Computed values

| Crystal | Space group | Case | Method | Néel temperature by the fit to orders [K] | experimental value |
|---|---|---|---|---|---|
| BaCoO2 | P3_121 | transition: Néel | r2SCAN+U fit to orders, Monte Carlo | 176 | Néel temperature 335 K (by magnetic susceptibility, on a powder) |